Calculated properties

At the r2SCAN+rVV10 level, the (111) surface of Cs2AgSbCl6 double perovskite (Fm-3m) shows a γ_surf of 0.27 J m-2.

At the HSE06 level, Al15Ge16O45(BO3) (P3) shows a computed bandgap of 4.93 eV.

At the the study of doping limits (r2SCAN+rVV10, against HSE06's band edges) level, Ba2ZnSe3 (Pnma) shows an n-type doping limit below the conduction band minimum of 0.32 eV, an E_pin(p-type) − E_VBM of -0.14 eV and a higher of the two doping limits, each measured into the gap from its band edge of 0.32 eV.

At the HSE06 level, KSO2Br (Pmmn) shows a computed minimum vertical gap between the valence and conduction bands of 2.69 eV.

At the r2SCAN+rVV10 level, Sc2ZrN2 (Immm) shows a formation enthalpy of -1.74 eV per atom.

According to r2SCAN+U, V6O13 (C2/m) has a ΔV/V0 on Li insertion of 7.3 %, an average Li insertion potential vs. Li metal of 2.66 V, an energy above the convex hull of competing phases when fully loaded with lithium of 53 meV atom⁻¹, a moles of Li atoms taken up per mole of host formula units of 2 and a mean binding energy of lithium atoms in the host's interstices of 2.66 eV.

According to r²SCAN, ZnPdPt2O6 (Cmmm) has a formation enthalpy of -0.86 eV per atom.

According to r²SCAN, the (110) facet of PmIrSi2 (Cmcm) has a workfunction of 3.22 eV.

At the HSE06 (on a learned potential's structures, which DFT didn't relax again where its forces were small, with any size correction from that potential's own relaxations, and in HSE06's lattice) level, LiCr3O8 (C2/m) (ion: Cu, by: interstitial, directions: 1) shows a copper interstitial migration energy along the most favorable pathway (HSE06) of 0.871 eV.

At the vdW-DF-cx level, tantalum diselenide (TaSe2) (P63/mmc) shows a volume of 21.2 A^3/atom. As measured, it has a volume of 21.58 Å³/atom (diffraction).

According to r²SCAN, SmInS3 (Pnma) has a volumetric mass density of 5.68 g/cc and a signed distance to the hull of all other phases (positive above) of 74 meV atom⁻¹. Experimentally, SmInS3 (orthorhombic, Pbam) has a density of 5.04 g/cm³ (X-ray density).

According to DD-RSH-CAM with spin-orbit coupling, Ba2Sc2O5 (Ima2) has a computed excess of the smallest direct bandgap over the fundamental bandgap at the DD-RSH-CAM level of 0.00 eV.

According to r2SCAN+rVV10, Zn2TeSe (P-4m2) has a volumetric mass density of 5.56 g/cc, a signed distance to the hull of all other phases (positive above) of 25 meV atom⁻¹ and a cohesive energy of the solid of 2.80 eV per atom.

According to band alignment in G0W0 (on r2SCAN's bands), the (0001) facet of Ra5V3O12F (P63/m) (remark: the crystal distorts in a learned potential) has an ionisation energy of the most stable surface (G₀W₀) of 6.71 eV and a one-shot GW electron affinity at the most stable facet of 0.12 eV.

At the r²SCAN level, Hg2GeO4 (Pnma) shows a net magnetic moment μ of 0.00 μB per atom.

At the r²SCAN level, NiBe3Cd4Sn8P16 (I-4) shows a net magnetic moment μ of 0.00 μB per atom.

According to RPA, on RPBE's structures, the (10-11) facet of Rh4Sb3Te5 (R3) has a ΔE_ads of CO at the RPA level of -1.08 eV.

At the the study of a defect (r2SCAN+rVV10, against HSE06's band edges) level, interstitial C in In2AlSb3 (I-4m2) shows a ΔEf of the defect at midgap under optimal growth conditions for its formation of 4.07 eV and an energy to form the interstitial from its elemental reservoir at a mid-gap Fermi level of 4.07 eV.

At the HSE06 level, tricalcium phosphate (Ca3(PO4)2) (R-3m) shows a computed minimum vertical gap between the valence and conduction bands of 7.48 eV.

According to r2SCAN+rVV10, LiBa3Pb3 (C2/m) has a shear modulus G of 17 GPa and a Young's modulus E of 42 GPa.

According to r²SCAN, Ba12Ru3VO28 (P1) has a shear modulus G of 28 GPa and a Young's modulus E of 75 GPa.

According to r2SCAN+U, V7O13 (P-1) has a volumetric mass density of 4.66 g/cc, a signed distance to the hull of all other phases (positive above) of 4 meV atom⁻¹ and a DOS at EF of 0.08 per eV per atom.

According to r²SCAN, the (112) surface of scheelite-type YVO4 (I41/a) has a γ_surf of 1.03 J m-2.

According to r²SCAN, V2Sb (I4/mmm) (treated as non-magnetic) has a volumetric mass density of 7.16 g/cc, a cohesive energy of the solid of 4.15 eV per atom and a DOS at EF of 0.47 per eV per atom.

At the r²SCAN level, interstitial B in rock-salt InP (Fm-3m) shows a change in cell volume induced by one extra boron atom of 15.4 Å³ and a ΔM_tot of the cell on adding one B atom of 0.00 μB.

At the r²SCAN level, the (112) facet of CaPtZn2 (Cmcm) shows a workfunction of 3.45 eV.

According to r²SCAN, Ca2NiPtP2 (Pmc21) has a volume of 18.7 A^3/atom.

At the r2SCAN+rVV10 level, chalcopyrite LiInTe2 (I-42d) shows a shear modulus G of 12 GPa and a Young's modulus E of 30 GPa.

According to r2SCAN+rVV10, the (100) facet of CdC4HO4N3·2H2O (P21/c) has a γ_surf of 0.27 J m-2.

According to r2SCAN+rVV10, ferroelectric lithium tantalate (R3c) has a position of the hole polaron level relative to the valence band edge of 2.22 eV, a self-trapping energy EST of a hole of 0.78 eV and an O-centered hole polaron level depth of 2.22 eV.

At the r²SCAN level, Co16Ru47Ga (Cm) shows a volumetric mass density of 11.70 g/cc, a signed distance to the hull of all other phases (positive above) of 131 meV atom⁻¹, a cohesive energy of the solid of 5.73 eV per atom and a DOS at EF of 0.93 per eV per atom.

At the r²SCAN level, Ta3Te2 (I4/mmm) shows a Wulff area ratio A_{hkl}/A_total for the dominant form of 84 %, a flatness of the minimum-surface-energy crystal shape of 11.597 and an elongation of the equilibrium morphology of 1.